AlVCl6 (R-3) by PBEsol => net spin moment 0.25 μB/atom
Fe4Ir (I4/m), +3% uniaxial strain along [110] by GAM => net spin moment 2.48 μB/atom
GaInTiY (#216), lattice fixed to that of YScInGa by r²SCAN => net spin moment 0.47 μB/atom
Cd2MnS3 (P63mc), +3% biaxial strain in the (11-20) plane, other dimensions held by PBEsol (remark: not the ground state) => net spin moment 0.83 μB/atom
MoF₅ (molybdenum pentafluoride) (#15) by LDA => net spin moment 0.17 μB/atom
Au₅Ti (#65), at p = 15 GPa by PBEsol => net spin moment 0.10 μB/atom
NiZrF6 (Fm-3m), -1.5% biaxial strain in the (001) plane by BLYP+U+SOC => net spin moment 0.25 μB/atom
PdPtFeV (#119) by mBEEF (remark: doubtful) => net spin moment 0.29 μB/atom
A15 AlV₃, under uniaxial strain of -0.75% in the [110] direction by r²SCAN => net spin moment 0.00 μB/atom
MgMnC₂O₆ (#148) by rMGGAC => net spin moment 0.50 μB/atom
FeMgF₆ (#148) by OFR2 => net spin moment 0.50 μB/atom
1T-manganese diselenide, (0001) in-plane biaxial strain of +0.75% by MS-PBEl => net spin moment 1.01 μB/atom; vs measured: MnSe2 (P-3m1): saturation moment per atom 1.3 μB (monolayer, film, approximate, MBE-grown on GaSe-seeded GaAs)
Gd2Ni2GeSi (P-6m2) by HSE06 => net spin moment 2.56 μB/atom
Ni₃Rh₂ (#71), (100) in-plane biaxial strain of -0.5% by LDA => net spin moment 0.00 μB/atom
Ti2W3C2N3 (P3m1) by PBEsol+SOC => net spin moment 0.06 μB/atom
CuCoRu₂ (#166) by LDA (remark: doubtful) => net spin moment 0.00 μB/atom
Pd₃MnO₆ (#65) by AM05 => net spin moment 0.43 μB/atom
CuRb₂Br₃Cl (#38), lattice fixed to that of Rb₂AgBr₃Cl by PBEsol => net spin moment 0.13 μB/atom
AlFeLa₂O₆ (#87), (001) in-plane biaxial strain of +3% by PBEsol+U (remark: not the ground state) => net spin moment 0.50 μB/atom
L12 MnPt3 (Pm-3m) by PBEsol+SOC => net spin moment 1.04 μB/atom; vs measured: saturation moment per atom 1.01 μB
CuNiAgHf (#47), lattice fixed to that of HfRhNiCu by HSE06 => net spin moment 0.27 μB/atom
Co₅Mg (#189) by HSE06 => net spin moment 1.59 μB/atom
Co₅Fe₄ (#139) by PBEsol => net spin moment 1.95 μB/atom
Fe₂MgO₃ (#12), at p = 1.5 GPa by N12 (remark: not the ground state) => net spin moment 0.00 μB/atom